With DFT (PBEsol), we obtain for orthorhombic ErHfC4 [No. 47] (ε_biax = +0.5% in the (010) plane) a near-Fermi-level density of states (DOS, window half-width ≈ 0.2 eV) of 0.876 states/eV per atom, a DOS spin polarization near EF of -78.48 %, a largest atomic spin magnetic moment of 2.351 μ_B, a strain energy per atom of 0.759 meV atom⁻¹ and a mean biaxial stress (tension positive) of 2.467 GPa.
Calculations on monoclinic ordered PdGe0.5Si0.5 [No. 4] (ε_biax = +3% in the (100) plane) with DFT (PBEsol) yield a lattice constant a of 4.794 Å, a b lattice parameter of 4.847 Å, a cell length c of 5.308 Å, a ρ_calc of 8.484 g/cm³, a mean distance to the closest neighbouring atom of 2.484 Å and a minimum first-shell distance around Pd of 2.447 Å.
Calculations on dhcp Co with r2SCAN+rVV10 yield a net magnetic moment μ of 1.8 μB per atom. Experiment gives Co (close-packed cubic, Fm-3m) a saturation moment per atom of 1.7 μB.
Calculations on tetragonal Sr2ZrRuO6 [No. 123] (under an applied pressure of 4 GPa) with DFT (PBE) (remark: doubtful) yield a net magnetic moment μ of 0.2 μB per atom.
Calculations on Sc2InGaO6 [P-3m1] (+0.75% uniaxial strain along [0001]) with DFT (PBE) (remark: without LO-TO splitting) yield a highest optical phonon frequency at Γ of 629 cm^-1.
Calculations on tetragonal NaAgO [No. 139] (initial symmetry I-4m2) with revPBE+D3(BJ) yield an E − E(I4/mmm) of 0.00 meV atom⁻¹.
Calculations on monoclinic Ge5HfN8 [No. 6] with revPBE yield a volume per atom of 14 Å³/atom.
With DFT (PBE), we obtain for tetragonal KMnP [No. 129] (ε_biax = +1.5% in the (001) plane) (remark: not the ground state) a near-Fermi-level density of states (DOS, window half-width ≈ 0.2 eV) of 0.805 states/eV per atom, a DOS spin polarization near EF of -50.63 %, a largest atomic spin magnetic moment of 1.733 μ_B, a strain energy per atom of 3.040 meV atom⁻¹ and a mean biaxial stress (tension positive) of 1.134 GPa. As measured, unstrained KMnP (P4/nmm) has an ordered moment of 3.96 μB (powder, for Mn, 12 K, neutron diffraction).